## rhombohedral Ru4Mn2MoZr (R-3m), (0001) plane strained biaxially by -1.5%
PET-OMat-S (machine-learned potential) results
cell volume per atom: 14.8 Å^3/atom

## cubic Ga3BAs4 (P-43m)
r2SCAN meta-GGA results
cell volume per atom: 20.3 Å^3/atom

## orthorhombic Ta2O5 (Cmmm)
SevenNet-0 (machine-learned potential) results
cell volume per atom: 14.1 Å^3/atom
experimental value: Ta2O5 (Pmmm): volume 12.73 Å³/atom (diffraction)

## HfZrGe4Si2O16 (C2/m), -2.25% biaxial strain in the (001) plane
PET-MAD-S 1.6 (machine-learned potential) results
cell volume per atom: 9.5 Å^3/atom

## orthorhombic Ti2SiGe (Pmmm), (001) plane strained biaxially by -1.5%
GGA-PBE results
cell volume per atom: 15.5 Å^3/atom

## Ta2VN3 (P-6)
PET-OMat-S (machine-learned potential) results
cell volume per atom: 10.8 Å^3/atom

## PbHgSSe (Pmm2), at 3 GPa
PBE+D3 results
cell volume per atom: 24.0 Å^3/atom

## orthorhombic Co2RhRu (Cmmm), (001) plane strained biaxially by -0.8%
r²SCAN+rVV10 results
remark: doubtful
cell volume per atom: 12.5 Å^3/atom